DFT results

rocksalt lead(II) telluride | DFT-PBEsol | volume 33.3 Å³/atom; vs measured: volume = 33.61 Å³/atom (298 K, diffraction)
MoAs [P63/mmc] | DFT-PBEsol | volume 15.8 Å³/atom
Si4Ge3Sn [Cm], +1.6% uniaxial strain along [010] | DFT-PBE | volume 23.6 Å³/atom
ScHf5 [P-62m] | SevenNet-0 (machine-learned potential) | volume 22.7 Å³/atom
layered hexagonal aluminum nitride [P6_3/mmc], at 10 GPa | PET-OMAD-S (machine-learned potential) | volume 9.4 Å³/atom; vs measured: AlN (P63mc) at ambient pressure: volume = 10.43 Å³/atom (diffraction)
Co2NiSi6 [P-3m1] | DFT-PBE | volume 12.9 Å³/atom
WSi3C4 [P3m1], +1.5% biaxial strain in the (0001) plane | SevenNet-0 (machine-learned potential) | volume 11.2 Å³/atom
MgCdHg2Te4 [Pmm2], -1.5% uniaxial strain along [001] | DFT-PBE | volume 36.0 Å³/atom
Ba10N5ClBr4 [R-3m] | DFT-PBEsol | volume 28.4 Å³/atom
ZrNiGe2Si2 [C2] | MACE-MPA-0 (machine-learned potential) | volume 15.9 Å³/atom
Li3AuCl4 [I4/mmm] | PET-OMat-S (machine-learned potential) | volume 19.1 Å³/atom
Ir2PtNiSi4 [Pm], -2% biaxial strain in the (100) plane | SevenNet-0 (machine-learned potential) | volume 14.0 Å³/atom
FeMnPtNi [Pmmm] | DFT-PBEsol (remark: not the ground state) | volume 12.1 Å³/atom
rhodium metal [Fm-3m] | GFN1-xTB (tight binding) | volume 14.2 Å³/atom; vs measured: volume = 13.75 Å³/atom (diffraction)
Ga6AlP4As3 [R3m] | MACE-MPA-0 (machine-learned potential) | volume 22.0 Å³/atom
SiTa [I-4m2] | PET-OMAD-S (machine-learned potential) | volume 16.4 Å³/atom
thallium(I) fluoride [Fm-3m] | r²SCAN+rVV10 | volume 20.9 Å³/atom; vs measured: TlF (Pma2): volume = 21.63 Å³/atom (diffraction)
ReMo3Se8 [Imm2] | rev-vdW-DF2 | volume 21.0 Å³/atom
PdZn3 [P-6m2] | r²SCAN+rVV10 | volume 14.3 Å³/atom
Ge4SSeTe2 [C2/m] | SevenNet-0 (machine-learned potential) | volume 24.3 Å³/atom
Sc5Al2N7 [R-3m] | WC | volume 10.4 Å³/atom
HfNb3O8 [Pmmm], +0.8% biaxial strain in the (001) plane | MACE-MPA-0 (machine-learned potential) | volume 12.6 Å³/atom
Ag2MnSn [Fm-3m] | PET-OMat-S (machine-learned potential) | volume 18.7 Å³/atom
TiTaO4 [P-4m2] | DFT (r2SCAN) | volume 10.3 Å³/atom
NiRu [Pm-3m], at 1.5 GPa | SevenNet-0 (machine-learned potential) | volume 12.2 Å³/atom
Cd2ZnSe3 [P3m1] | DFT (LDA) | volume 25.1 Å³/atom
indium monosulfide [P6_3/mmc], started as NiAs type | optB86b-vdW | volume 22.6 Å³/atom; vs measured: InS (Pnnm): volume = 23.29 Å³/atom (diffraction)
MoReS2Se2 [P-6m2] | PBE+D3(BJ) | volume 18.0 Å³/atom
Ag5CuSn2 [Pmm2], +1.5% uniaxial strain along [100] | MACE-MPA-0 (machine-learned potential) | volume 18.7 Å³/atom
NbMoN2 [P-3m1] | DFT-PBEsol | volume 10.1 Å³/atom
lanthanum lutetium oxide [P3m1], +1% biaxial strain in the (0001) plane | MACE-MPA-0+D3(BJ) (machine-learned potential) | volume 14.4 Å³/atom
In2Ga2As3Sb [Cm] | DFT-PBE | volume 28.1 Å³/atom